Simulation summary

r²SCAN+rVV10 run on InMgPd8Pt2Ge2 (space group I4/mmm) finished: density of states within about 0.4 eV of the Fermi level = 0.581 states/eV per atom
r²SCAN run on lead magnesium mercury telluride (Pb3MgHg2Te6) (space group Cmmm), at 2 GPa finished: density of states within about 0.4 eV of the Fermi level = 0.258 states/eV per atom
vdW-DF2 run on intermetallic Ni4CuAgIn6 (space group P2/m), under uniaxial strain of +2.4% in the [100] direction finished: density of states within about 0.4 eV of the Fermi level = 0.459 states/eV per atom
r²SCAN run on Ag3TeSe4 (space group Cmmm) (remark: doubtful) finished: density of states within about 0.4 eV of the Fermi level = 0.441 states/eV per atom
PBEsol run on Li2ReSe3 (space group R-3c) finished: density of states within about 0.4 eV of the Fermi level = 0.508 states/eV per atom
HSE06 run on intermetallic Au9CuAg2 (space group Cmmm), at 8 GPa finished: density of states within about 0.4 eV of the Fermi level = 0.219 states/eV per atom
vdW-DF-C09 run on tetragonal Mo5Si3 (space group I4/mcm), at 4 GPa finished: density of states within about 0.4 eV of the Fermi level = 0.643 states/eV per atom
PBEsol run on zirconium platinum germanide (ZrPtGe) (space group Pnma), (001)-plane biaxial strain: -0.5% finished: density of states within about 0.4 eV of the Fermi level = 0.283 states/eV per atom, energy relative to the unstrained cell = 0.943 meV/atom, mean in-plane stress, positive in tension = -1.614 GPa
PBEsol run on Al7P2As3Bi2 (space group R3m), (0001)-plane biaxial strain: +0.8% finished: density of states within about 0.4 eV of the Fermi level = 0.088 states/eV per atom, energy relative to the unstrained cell = 1.217 meV/atom, mean in-plane stress, positive in tension = 1.021 GPa
LDA run on Ta4SeS11 (space group Pm) finished: density of states within about 0.4 eV of the Fermi level = 0.180 states/eV per atom
HISS run on intermetallic Au5Al (space group Pmmn) (remark: doubtful) finished: density of states within about 0.4 eV of the Fermi level = 0.210 states/eV per atom
TM run on Al4Ga2N3As3 (space group P3m1) finished: density of states within about 0.4 eV of the Fermi level = 0.078 states/eV per atom
WC run on intermetallic Ag5Pd5Sn2 (space group Pmm2), Pmm2 atomic arrangement with 58% mixed pairs finished: density of states within about 0.4 eV of the Fermi level = 0.360 states/eV per atom
r²SCAN run on iron nickel boride (FeNi2B) (space group Pnma) finished: density of states within about 0.4 eV of the Fermi level = 0.592 states/eV per atom, spin polarisation near the Fermi level = -43.37 %, largest spin moment on one atom = 2.774 μB
HISS run on iridium germanide (IrGe4) (space group P3_121), (0001)-plane biaxial strain: -4.5% finished: density of states within about 0.4 eV of the Fermi level = 0.183 states/eV per atom, energy relative to the unstrained cell = 64.63 meV/atom, mean in-plane stress, positive in tension = -14.27 GPa
LDA run on CdCu2SiTe4 (space group Aem2) finished: density of states within about 0.4 eV of the Fermi level = 0.261 states/eV per atom
PBEsol run on copper chromium selenide (CuCr2Se4) (space group Fd-3m), under uniaxial strain of -2.25% in the [111] direction finished: density of states within about 0.4 eV of the Fermi level = 0.348 states/eV per atom, spin polarisation near the Fermi level = 66.59 %, largest spin moment on one atom = 2.754 μB, energy relative to the unstrained cell = 2.719 meV/atom, uniaxial stress, positive in tension = -1.967 GPa [observed: CuCr2Se4 (Fd-3m): ordered moment 2.64 μB (for Cr, by polarised neutron diffraction, on a single crystal)]
PBEsol run on scandium titanium vanadium oxide (ScTi2VO6) (space group R3), R3 atomic arrangement with 62% mixed pairs finished: density of states within about 0.4 eV of the Fermi level = 0.454 states/eV per atom, spin polarisation near the Fermi level = 5.66 %, largest spin moment on one atom = 2.012 μB
BEEF-vdW run on Sc3Co2Ga (space group P4/mmm), spins ferromagnetic finished: density of states within about 0.4 eV of the Fermi level = 0.528 states/eV per atom, spin polarisation near the Fermi level = 18.97 %, largest spin moment on one atom = 0.800 μB
HSE06 run on intermetallic V6MnCo (space group Cmmm), ordered variant in P4/mmm finished: density of states within about 0.4 eV of the Fermi level = 0.645 states/eV per atom
r²SCAN run on tungsten vanadium oxide (W3VO8) (space group Pm), in the Ti3VO8 lattice finished: density of states within about 0.4 eV of the Fermi level = 0.385 states/eV per atom, spin polarisation near the Fermi level = 12.27 %, largest spin moment on one atom = 1.664 μB
PBEsol run on Cu2GeSe3 (copper germanium selenide) (space group Fdd2), at 4 GPa finished: density of states within about 0.4 eV of the Fermi level = 0.137 states/eV per atom
PBEsol run on Sb5Ga3N4As4 (space group R3m), in the In5Ga3N4As4 lattice finished: density of states within about 0.4 eV of the Fermi level = 0.275 states/eV per atom
MVS run on Mg6Zr3Sc5 (space group Amm2), Amm2 order with 25% unlike pairs finished: density of states within about 0.4 eV of the Fermi level = 0.680 states/eV per atom